First-principles data

[PBEsol+DMFT] 4H hexagonal perovskite BaCrO₃ (remark: not the ground state): largest local d moment surviving at long times in the paramagnet = 1.742 μB, highest instantaneous on-site magnetic moment of the d electrons = 2.316 μB
[HSE12] FeRuPd₆Ni₄ (space group C2/m): average DOS within approximately ±0.4 eV of the Fermi level = 0.305 states/eV per atom, spin polarization near the Fermi level = -43.40 %, maximum local spin moment = 3.715 μB, ΔE_mix vs. Cmmm FePd₃Ni₂ and Cmmm RuPd₃Ni₂ = -248.1 meV/atom
[DFT-HSE06] Nb₄RhPt₃(110) (space group P4/mmm), thickness t = 3.9 Å: theoretical electronic band gap = 0.0 eV
[DFT-HSE06] LiO (dilithium peroxide) (space group P6̄m2), (112̄0)-oriented surface, thickness t = 6.2 Å: theoretical minimum direct energy gap = 3.902 eV; vs expt.: bulk LiO (P63/mmc): optical gap 3.0 eV (powder, 295 K, UV/Vis diffuse reflectance)
[DFT-HSE06] Sr₃VN₃ (space group Cmcm), neutral Sr-site vacancy (site 1 of 2), 28-atom host supercell: theoretical HOMO-LUMO energy gap ΔEHL = 0.718 eV, total spin moment per cell = 2 μB, maximum local spin moment = 0.557 μB
[PET-MAD-S 1.6 (machine-learned potential)] Pd₆Ga₈Al (space group R3̄), neutral Ga self-interstitial, 30-site supercell, all Δμ = 0 relative to the elemental phases: formation energy = 1.0 eV
[HISS] CoCu2Al2 (space group I4mm), (110) surface, 6.3 Å film: theoretical electronic band gap = 0.0 eV
[DFT-r2SCAN] HgZn₂STe₂ (space group P3m1), Ga on the Zn site (next to 4 Te), 1 of 8 replaced: a = 4.259 angstrom, unit cell dimension c = 10.65 angstrom, avg. dopant–NN distance (4 neighbors) = 2.683 angstrom, relative variation of the volume per atom = 0.391 %
[SevenNet-l3i5 (machine-learned potential)] CoNi3B4 (space group Cm): bulk elastic modulus = 287 GPa
[r²SCAN+SOC] L21 HfCu₂Al: average DOS within approximately ±0.4 eV of the Fermi level = 0.284 states/eV per atom
[HSEsol+SOC] WRu₂Si(110) (space group P4/mmm), thickness t = 8.1 Å (remark: doubtful: it includes the strain energy of another functional's geometry): surface energy per unit area = 3.1 J/m2
[HSE12] MgIn₂Se₄ (magnesium indium selenide) (space group I4̄2m), (101)-oriented surface, thickness t = 20.7 Å: EA = 4.6 eV
[DFT-r2SCAN] Ni₉PbGe₂ (space group P3̄m1): ΔE_mix vs. Pm3̄m Ni₃Ge and Pm3̄m Ni₃Pb = 35.34 meV/atom
[PET-MAD-S 1.6 (machine-learned potential)] GaAlAsSb (space group Cm): bulk elastic modulus = 62 GPa
[DFT-PBEsol] Ti5Nb3C2N6 (space group Pm): average DOS within approximately ±0.4 eV of the Fermi level = 0.391 states/eV per atom
[PET-OMat-S (machine-learned potential)] Sn₂S₃Te (space group Pm), Ge on the Sn site (site 2 of 4), 1 of 8 replaced (remark: doubtful: it includes the strain energy of another functional's geometry): substitutional energy = 0.9 eV